MoGe in P213, (001) surface, 4.9 Å film by GGA-PBEsol -> electron work function 4.60 eV
trigonal ordered PtS<sub>0.5</sub>Se<sub>1.5</sub> in P3m1, trigonal by TPSS -> DOS near E<sub>F</sub> (about ±0.4 eV) 0.222 states/eV per atom
trigonal Ti<sub>2</sub>InN<sub>3</sub> in P-3m1, trigonal, In<sub>Ti</sub><sup>×</sup> center, 24-atom cell, from the pure elements by GGA-PBE (remark: doubtful: it includes the strain energy of another functional's geometry) -> defect formation energy 6.07 eV
orthorhombic SrCaSn in Pnma, orthorhombic, (010) slab, 7.7 Å film by GGA-PBEsol -> surface energy σ 0.79 J/m²
rhombohedral ordered GaSe<sub>0.5</sub>S<sub>0.5</sub> in R3m, rhombohedral, V<sub>S</sub><sup>×</sup> center, 52-atom cell, from the pure elements by MACE-MPA-0+D3(BJ) (machine-learned potential) -> defect formation energy 2.91 eV
monoclinic ordered Hf<sub>0.75</sub>Zr<sub>0.25</sub>SSe in Pm, monoclinic, nanosheet, 1 layer by GGA-PBE -> hole conductivity effective mass (directional harmonic mean) 0.205 mₑ
alpha-Ga<sub>2</sub>O<sub>3</sub> by PBE0@PBE -> theoretical smallest valence-to-conduction band gap at the same k-point 5.386 eV; vs experiment: smallest direct gap = 5.3 eV (α (corundum))
monoclinic Ti<sub>2</sub>SiO<sub>6</sub> in C2, monoclinic by rigid-ion Morse (force field) -> average volume per atom 16.6 Å³ per atom
K2MnS2 in Ibam by HSE06 hybrid DFT (remark: not the ground state) -> theoretical largest gap near E<sub>F</sub> 2.917 eV, theoretical occupied-unoccupied gap 2.917 eV, maximum site-projected spin moment 4.294 μB; vs experiment: ordered moment = 2.279 μB (orthorhombic K2MnS2 type, single crystal, for Mn, 4 K, single-crystal neutron diffraction)
Ge3Si3N8 in Pm by GGA-PBE -> lattice parameter a 7.902 Å, b lattice parameter 3.029 Å, lattice parameter c 7.931 Å
monoclinic Si<sub>5</sub>C<sub>3</sub> in Pm, monoclinic, V<sub>C</sub><sup>×</sup> center (site 2 of 3), 32-atom cell by PBEsol+D3(BJ) -> DOS near E<sub>F</sub> (about ±0.4 eV) 0.152 states/eV per atom
AsI3 in R-3 by PBE+D3(BJ) -> formation enthalpy -0.52 eV per atom; vs experiment: formation enthalpy = -13.7 kcal/mol (298 K)
monoclinic ordered Sn<sub>0.5</sub>GeSi<sub>1.5</sub>N<sub>4</sub> in Pm, monoclinic by GGA-PBEsol -> average electron effective mass 0.35 mₑ
Pb2Sc2Se5 in P-3m1, Cl substituting for Se (next to 3 Sc), 1 in 20 by rev-vdW-DF2 -> ΔE<sub>sub</sub> -1.01 eV
cubic InN, (110) slab, 10.6 Å film by GGA-PBEsol -> surface energy σ 1.46 J/m²
trigonal ordered InAs<sub>0.75</sub>Sb<sub>0.25</sub> in P3m1, trigonal, (11-20) slab, 11.1 Å film by HSE06 hybrid DFT -> theoretical smallest valence-to-conduction band gap at the same k-point 1.102 eV
monoclinic ordered PdSe<sub>1.5</sub>S<sub>0.5</sub> in Pc, monoclinic, As<sub>Se</sub> center (site 2 of 3), 8.33% As by rev-vdW-DF2 -> DOS near E<sub>F</sub> (about ±0.4 eV) 0.554 states/eV per atom
GaAlN2 in R-3m, neutral Ga-on-Al antisite, 32-atom cell by GGA-PBEsol -> mean radial shift ⟨Δr⟩ of the defect's first neighbours (negative if inward) 0.034 Å, maximum change in position of a host atom 0.034 Å
Sn2GeSiC2N8 in Pm by PBE+D3 -> theoretical VBM–CBM gap 0.95 eV
rhombohedral Zr<sub>3</sub>NbC<sub>4</sub> in R-3m, rhombohedral, (11-20) slab, 6.6 Å film by r2SCAN meta-GGA -> electron work function 3.17 eV
SnPb3Se4 in Pm-3m by DFT-LDA -> average volume per atom 26.6 Å³ per atom
NaBiSeTe in R3m, (11-20) surface, 4.4 Å film by GGA-PBE -> VBM depth below vacuum 4.84 eV
orthorhombic ordered PdGe<sub>0.5</sub>Si<sub>0.5</sub> in Pmn2<sub>1</sub>, orthorhombic, (100) slab, 3.5 Å film by GGA-PBE -> surface energy σ 1.02 J/m²
CoPtNi2Si4 in Pm by GGA-PBEsol -> bulk modulus K 195 GPa